Calculated properties

Measurements on As2O3 (cubic, Fd-3m) find a density of 3.86 g/cm³. When As2O3 (P21, monoclinic) is calculated with r2SCAN+D4, the density is 4.08 g/cc and the formation energy with respect to competing phases is 6 meV atom⁻¹. When Co on Ge's site in alpha-Ga4GeO8 (C2/m) is calculated with r2SCAN, against HSE06's band edges, the donor transition level below the conduction band minimum is 3.31 eV, the depth of the deepest cobalt defect level is 1.83 eV and the defect acceptor level above the valence band edge is 2.42 eV. We ran r2SCAN meta-GGA on Ti2CrB6 (P6/mmm) and found that its incompressibility is 245 GPa. When AgV2O6 (01-1) (P-1, triclinic) is calculated with r2SCAN meta-GGA, the work function φ is 7.48 eV. Measurements on Ba2MnTe3 (Pnma) find a volume of 36.36 Å³/atom (diffraction). When Ba2MnTe3 (Pnma) is calculated with r2SCAN+rVV10, the V/N is 36.3 A^3/atom. When Zn2V3O8 (P31c, trigonal) is calculated with r2SCAN+U, the formation energy is -2.22 eV/atom. When CdZn4Te4S (I-4, tetragonal) is calculated with derived from HSE06, and from the study of doping limits (r2SCAN+rVV10, against HSE06's band edges), the Fermi energy range ΔE_F between the two doping limits is 2.27 eV. When La4As2I3 (P-3m1, trigonal) is calculated with r2SCAN+rVV10, the magnetic moment is 0.00 μB per atom. We ran r2SCAN meta-GGA on interstitial He in Gd3Y5O12 (P1) and found that its binding energy for single-He insertion is -0.63 eV, its excess volume of the cell with one added He atom over the pristine cell is 2.0 Å3 and its change in the cell's net magnetic moment due to a single helium interstitial is 0.00 Bohr magnetons. We ran r2SCAN meta-GGA on Cu2NiO3 (Pmmn, orthorhombic) and found that its shear modulus G is 60 GPa and its tensile modulus is 155 GPa. When BaSr(O2)2 (Cmmm, orthorhombic) is calculated with HSE06 hybrid DFT, the computed minimum direct band gap is 4.25 eV. When Ba3CaPb2O8 (Pm) is calculated with DD-r2SCANH with spin-orbit coupling, the computed energy gap is 3.38 eV.